Computed values

1. TaMoN2 (P-3m1, #164), V_Ta[0], 36-atom cell: LDA density of states N(E) averaged over approximately E_F ± 0.4 eV 0.311 states/eV per atom
2. LaYTa2O8 (Cm, #8): GGA-PBEsol ΔH_f -3.24 eV atom⁻¹
3. Mo2RuN3 (Cc): GGA-PBEsol density of states N(E) averaged over approximately E_F ± 0.4 eV 0.515 states/eV per atom
4. NbSe2, P substituting for Se in a sheet, under +0.5% of biaxial strain in its plane, 7.14% P: GGA-PBEsol thickness between the outermost atoms 3.428 angstrom, doped-site bond distance d_avg, averaged over the 3 nearest neighbours 2.410 angstrom, areal strain based on area per atom 0.000 %
5. ordered Sn0.5Ge0.5HfO3, two-dimensional crystal: PBEsol+SOC (remark: doubtful) conduction band minimum below the vacuum level 2.86 eV
6. Zn3SSeTe (P3m1, #156), V_Zn[0] (next to 1 S and 3 Se), 36-atom cell: r²SCAN (remark: doubtful: the moment doesn't fit the electron count, so bands are partly filled on this k-mesh) calculated max. energy gap near E_F 1.300 eV, calculated highest occupied to lowest unoccupied eigenvalue gap 0.000 eV
7. ordered MgS0.75Te0.25 (Pm, #6): GGA-PBEsol VRH shear modulus G 15.42 GPa, isotropic Young's modulus in the Voigt–Reuss–Hill (VRH) scheme 41.93 GPa, highest Γ-point phonon frequency of the simulation cell 367.3 cm⁻¹, Poisson's ratio (Hill) 0.359, longitudinal sound speed in the polycrystalline material 5.116 km s⁻¹, polycrystalline shear wave velocity 2.397 km s⁻¹
8. HfW (Cmmm, #65), (100) face, 11.7 Å film: GGA-PBE density of states N(E) averaged over approximately E_F ± 0.2 eV 1.228 states/eV per atom
9. SnGe3Se4 (P21/m), sheet, 2 layers: r2SCAN+rVV10 conduction band minimum below the vacuum level 3.71 eV
10. CdZn3O4 (P3m1): PBEsol+D3 calculated smallest direct gap 0.178 eV; vs observed: CdZn3O4 (alloy, P63mc): band gap 2.46 eV (film, near-band-edge luminescence)
11. ordered Mg0.5Zn0.5O (P4/mmm, #123), (110) face, 8.5 Å film: HSE03 calculated E_g 2.65 eV; vs observed: Mg0.5Zn0.5O (alloy, P63mc): band gap 4.5 eV (film)
12. CsVAs2Te7 (C2, #5): GGA-PBE unit-cell edge length a 10.77 angstrom, unit cell dimension b 11.71 angstrom, cell parameter along the c axis 7.618 angstrom, calculated density 4.314 g/cm3, avg. NN distance r_NN 2.769 angstrom, lattice parameter β (conventional cell) 100.6 degrees
13. D03 Fe3Ga (Fm-3m, #225): GGA-PBE density of states N(E) averaged over approximately E_F ± 0.2 eV 0.947 states/eV per atom, average Fermi velocity 2.712 10⁵ m/s, spin polarisation near the Fermi level -47.56 %, maximum site-projected spin moment 2.333 μ_B; vs observed: ordered moment 2.18 μB (for Fe, 298 K, site D)
14. GdFe2Sb2 (I4/mmm, #139), (101) face, 7.5 Å film: GGA-PBE work function φ 4.59 eV
15. ordered Ge0.125Si0.875 (Pm, #6): rSCAN calculated max. energy gap near E_F 0.512 eV, calculated highest occupied to lowest unoccupied eigenvalue gap 0.512 eV
16. ordered MgSn0.5Si0.5N2 (I-4, #82): r²SCAN hole effective mass m_h* harmonically averaged over directions 1.095 m_0